DFT results

Zr6AuGa (space group Pm-3) / LDA / electronic DOS in a window of about ±0.2 eV centered on the Fermi energy 0.931 states/eV per atom
TiPt$_2$ (space group No. 63) / PBEsol / electronic DOS in a window of about ±0.2 eV centered on the Fermi energy 0.865 states/eV per atom / arithmetic mean of the Voigt and Reuss shear moduli 52.11 GPa / Young's modulus (Voigt–Reuss–Hill average) 145.3 GPa / direction-averaged resistivity scaling figure of merit (ρ$_{0λ}$) 10.79 10⁻¹⁶ Ω m² / VRH Poisson's ratio 0.394 / longitudinal acoustic velocity (polycrystalline average) 4.316 km s⁻¹
Re3SnGe2 (space group P6/mmm) / HSE12s (remark: doubtful) / electronic DOS in a window of about ±0.2 eV centered on the Fermi energy 0.638 states/eV per atom
Si$_2$Ge$_3$C (space group No. 44), under biaxial strain of -0.5% in the (001) plane / r2SCAN / electronic DOS in a window of about ±0.2 eV centered on the Fermi energy 0.026 states/eV per atom / energy relative to the unstrained structure 0.556 meV atom⁻¹ / average in-plane normal stress (+ tensile, − compressive) -0.998 GPa
Ti$_2$SiSb$_3$ (space group No. 115) / AM05 / electronic DOS in a window of about ±0.2 eV centered on the Fermi energy 0.389 states/eV per atom
β-Sn, under uniaxial strain of +3% in the [110] direction / HISS+SOC / electronic DOS in a window of about ±0.2 eV centered on the Fermi energy 0.418 states/eV per atom / Fermi-surface average of v$_F$ 14.23 10⁵ m/s
MnRuP4 (space group P2/m) / vdW-DF-cx / electronic DOS in a window of about ±0.2 eV centered on the Fermi energy 0.434 states/eV per atom / degree of spin polarisation around E$_F$ -64.91 % / maximum site-projected spin moment 0.940 μ_B
Au$_3$Cu$_5$ (space group No. 65), pressurized to 6 GPa / rev-vdW-DF2 / electronic DOS in a window of about ±0.2 eV centered on the Fermi energy 0.285 states/eV per atom
ScHfIrPd (space group No. 216) / mBEEF / electronic DOS in a window of about ±0.2 eV centered on the Fermi energy 0.605 states/eV per atom / Fermi-surface average of v$_F$ 4.897 10⁵ m/s
PdAg$_3$ (space group No. 194) / LAK / electronic DOS in a window of about ±0.2 eV centered on the Fermi energy 0.254 states/eV per atom
TiTa$_2$W$_3$ (space group No. 123) / LDA (VWN) / electronic DOS in a window of about ±0.2 eV centered on the Fermi energy 1.060 states/eV per atom
LaPtAsO (space group No. 129) / r2SCAN / electronic DOS in a window of about ±0.2 eV centered on the Fermi energy 0.348 states/eV per atom
Pb$_4$SiGe$_3$ (space group No. 156), lattice parameters set to Sn$_4$SiGe$_3$ values / r2SCAN / electronic DOS in a window of about ±0.2 eV centered on the Fermi energy 0.101 states/eV per atom
Sr2Cr3As2O2 (space group I-4m2), at 12 GPa / mBEEF / electronic DOS in a window of about ±0.2 eV centered on the Fermi energy 0.222 states/eV per atom / degree of spin polarisation around E$_F$ 0.73 % / maximum site-projected spin moment 3.371 μ_B [measured: Sr2Cr3As2O2 (I4/mmm) at ambient pressure: ordered moment 3.34 μB (for Cr, neutron powder diffraction)]
MnAuGa (space group No. 194) / MS-PBEl / electronic DOS in a window of about ±0.2 eV centered on the Fermi energy 0.480 states/eV per atom / degree of spin polarisation around E$_F$ -47.17 % / maximum site-projected spin moment 3.795 μ_B
AgAuIn2 (space group Amm2), on the lattice of AgZnIn2 / HSE06 (remark: doubtful: the k-mesh, or the interpolation on it, may be too coarse) / electronic DOS in a window of about ±0.2 eV centered on the Fermi energy 0.282 states/eV per atom / Fermi-surface average of v$_F$ 12.25 10⁵ m/s
GaSbAs$_2$ (space group No. 166), lattice parameters set to GaAlAs$_2$ values / PBEsol / electronic DOS in a window of about ±0.2 eV centered on the Fermi energy 0.289 states/eV per atom / Fermi-surface average of v$_F$ 13.38 10⁵ m/s / ħω_p (directional average) 9.130 eV / basal-plane Drude plasma energy ħω_p 8.959 eV / Drude plasma energy ħω_p along the c axis 9.464 eV / direction-averaged resistivity scaling figure of merit (ρ$_{0λ}$) 8.821 10⁻¹⁶ Ω m²
Pd$_3$Pt$_3$GeSi$_2$ (space group No. 174) / PBEsol / electronic DOS in a window of about ±0.2 eV centered on the Fermi energy 0.190 states/eV per atom / arithmetic mean of the Voigt and Reuss shear moduli 57.72 GPa / Young's modulus (Voigt–Reuss–Hill average) 158.8 GPa / c$_{11}$ 290.5 GPa / c$_{12}$ 197.3 GPa / c$_{13}$ 186.2 GPa
B11 TiAu / sX-LDA / electronic DOS in a window of about ±0.2 eV centered on the Fermi energy 0.468 states/eV per atom / Fermi-surface average of v$_F$ 4.805 10⁵ m/s
Sc$_2$Te (space group No. 139), under biaxial strain of -3% in the (001) plane / HISS / electronic DOS in a window of about ±0.2 eV centered on the Fermi energy 0.643 states/eV per atom / energy relative to the unstrained structure 20.92 meV atom⁻¹ / average in-plane normal stress (+ tensile, − compressive) -5.386 GPa
Sr2Zn4GaSnGe2 (space group Amm2) / PBEsol / electronic DOS in a window of about ±0.2 eV centered on the Fermi energy 0.202 states/eV per atom
WCuSe$_2$ (space group No. 186) / LDA / electronic DOS in a window of about ±0.2 eV centered on the Fermi energy 0.404 states/eV per atom
HfTi$_2$Te$_6$ (space group No. 162), under biaxial strain of -3% in the (0001) plane / rVV10 / electronic DOS in a window of about ±0.2 eV centered on the Fermi energy 0.512 states/eV per atom / average in-plane normal stress (+ tensile, − compressive) -2.499 GPa
Hf$_2$Co (space group No. 164) / PBEsol / electronic DOS in a window of about ±0.2 eV centered on the Fermi energy 1.165 states/eV per atom